Calculated properties

| crystal | space group | case | functional | result | expt. |
|---|---|---|---|---|---|
| ZrCu2Cs2Te4 | P2, No. 3 | C222-type order, 100% pairs of dissimilar atoms | r2SCAN meta-GGA | a-axis lattice constant 6.297 angstrom; lattice constant b 6.297 angstrom; c-axis length 8.384 angstrom; density ρ 5.359 g/cm^3; nearest-neighbor distance averaged over all atoms 2.961 angstrom | - |
| Co3HoB2 | P6/mmm, No. 191 | - | PBEsol+DMFT | largest paramagnetic-state d-shell local moment at long times 0.114 μB; highest instantaneous on-site magnetic moment of the d electrons 1.416 μB; quasiparticle mass renormalisation 1.304 | - |
| La2Hf2O7 | C2/m | - | DD-PBE0 | computed minimum direct band gap 6.700 eV | - |
| Co9Zr2Hf | R-3m, No. 166 | -2% equibiaxial strain in (0001) | r2SCAN meta-GGA | atomic volume 12 Å³ per atom | - |
| HfMo3N4 | C2/m | - | vdW-DF-cx | formation energy from the elements -1.1 eV/atom | - |
| FeCo3Pd | P-1 | P-1 order with 62% unlike pairs | HSE12 | D(E) averaged from about 0.4 eV below to about 0.4 eV above EF 0.230 states/eV per atom; spin polarisation of the electronic states near the Fermi level -16.91 %; maximum site-projected spin moment 3.354 μB | - |
| Bi2CoBa | Cmcm, No. 63 | - | optPBE-vdW | D(E) averaged from about 0.2 eV below to about 0.2 eV above EF 0.665 states/eV per atom; spin polarisation of the electronic states near the Fermi level -8.96 %; maximum site-projected spin moment 0.357 μB | - |
| CsAlAsH | P3m1 | +1.6% biaxial strain in the (0001) plane | TM | computed energy gap 1.9 eV | - |
| wurtzite cadmium telluride | - | shear strain of +3% between the [0001] and [11-20] directions | DFT (PBEsol) | computed minimum direct band gap 0.684 eV | CdTe (P63mc): band gap 1.47 eV (film, UV-Vis absorption) |
| InAl3B2N6 | P3m1 | at 10 GPa | rev-vdW-DF2 | hole effective mass (harmonic mean over directions) 1.005 mₑ | - |
| Ag5Zn3 | Cmmm | - | DFT (PBEsol) | density ρ 9.783 g/cm^3; nearest-neighbor distance averaged over all atoms 2.717 angstrom; a-axis lattice constant 7.432 angstrom; lattice constant b 8.271 angstrom; c-axis length 4.061 angstrom; ⟨d⟩ from the Ag site to its 12 NNs 2.815 angstrom | - |
| CaCuO2 | Cmmm | -3% biaxial strain in the (010) plane | HSE06 hybrid DFT | D(E) averaged from about 0.2 eV below to about 0.2 eV above EF 0.164 states/eV per atom; E_strain 20.46 meV/atom; mean in-plane normal stress in the tension-positive convention -9.702 GPa | - |